Computed values

## NaAcO2 (I4_1/amd)
r2SCAN results
electronic permittivity: 3.49
lowest optical vibration at Γ: 73 cm⁻¹
highest vibration at Γ, with the longitudinal shift: 534 cm⁻¹

## MnPt (I4_1/amd)
r2SCAN results
volume: 15 Å³ per atom
lab value: MnPt (P4/mmm): volume = 14.66 Å³/atom (diffraction)

## MnNbCl6 (R3)
r2SCANh results
band gap by r2SCANh: 1.32 eV
excess of the least direct gap over the band gap by r2SCANh: 0.10 eV

## CsNiCrCl6 (F-43m)
PBE results
volume: 25 Å³ per atom

## Pt3S2Br2 (Immm)
HSE06+D3 results
net moment: 0.0 μB per atom

## SnS (Immm)
PBE results
volume: 25 Å³ per atom
lab value: SnS (Pnma): volume = 24.19 Å³/atom (diffraction)

## VMnNi2Sb2 (P-4m2)
r2SCAN results
calculated band gap: 0.0 eV

## YCo2B2 (I4/mmm)
r2SCAN results
shear modulus: 115 GPa
Young's modulus: 276 GPa